{"compound": "α-gallium nitride", "system": "biaxial ε_∥ = +1.5%, (0001) plane", "method": "DFT-PBEsol", "calculated electronic band gap [eV]": 1.74, "experimental value": "unstrained GaN (2H, P63mc): band gap 3.39 eV (direct)"}
{"compound": "tetragonal B₂AsPO₈", "space_group": "I-4, #82", "method": "LDA+U", "electron effective mass [mₑ]": 1.61}
{"compound": "trigonal Li₂FeO₂", "space_group": "P-3m1, #164", "method": "revTPSS", "electronic density of states near the Fermi level (within about 0.2 eV) [states/eV per atom]": 0.286, "spin polarization around the Fermi energy [%]": -100, "largest on-site spin moment [Bohr magnetons]": 3.550}
{"compound": "rhombohedral AgLiTaNbO₆", "space_group": "R3, #146", "system": "in the NaLiTaNbO₆ lattice", "method": "DFT-PBEsol", "electron effective mass [mₑ]": 1.79}
{"compound": "orthorhombic GeAs₂STe₃", "space_group": "Imm2, #44", "system": "2 GPa", "method": "DFT-PBE", "cell parameter a [Å]": 5.644, "unit-cell parameter b [Å]": 5.666, "cell parameter along the c axis [Å]": 11.58, "mass density [g/cm3]": 5.717, "average distance from each atom to its closest neighbor [Å]": 2.570, "shortest S–X distance (X in the first shell) [Å]": 2.341}
{"compound": "In3GaN4", "space_group": "P3m1", "system": "on the lattice of In3ScN4", "method": "DFT-PBEsol", "softest optical mode frequency at q = 0 (negative if unstable) [1/cm]": 67.12}
{"compound": "monoclinic GeSi₄", "space_group": "C2, #5", "method": "DFT-PBEsol", "average volume per atom [Å^3/atom]": 20.5}
{"compound": "rhombohedral germanium selenide", "method": "GW (G0W0 from PBE)", "remark": "doubtful: the step to a band edge, which was taken from another method's bands, may not hold here", "calculated electronic band gap [eV]": 0.22, "experimental value": "GeSe (Pnma): band gap 1.08 eV (powder, optical reflectance)"}
{"compound": "trigonal HfVTiO₆", "space_group": "P3m1, #156", "system": "10 GPa", "method": "DFT-r2SCAN", "magnetization M [μ_B/atom]": 0.11}
{"compound": "orthorhombic ZrTiSi₂", "space_group": "Pmc2₁, #26", "system": "+1% strain applied along the [001] axis", "method": "DFT-r2SCAN", "maximum distance from Ti to its first-shell neighbors [Å]": 2.836, "mean transverse normal strain [%]": -0.263}
{"compound": "rock-salt PbTe", "space_group": "Fm-3m", "system": "+0.8% biaxial strain in the (111) plane", "method": "PET-OMat-S (machine-learned potential)", "average volume per atom [Å^3/atom]": 35.7, "experimental value": "unstrained PbTe (Fm-3m): volume 33.61 Å³/atom (298 K, diffraction)"}
{"compound": "Bi₂S₃ (bismuth sulfide)", "system": "sheet, isotropic in-plane strain of +2.4%", "method": "HSE06@PBE", "calculated electronic band gap [eV]": 1.48}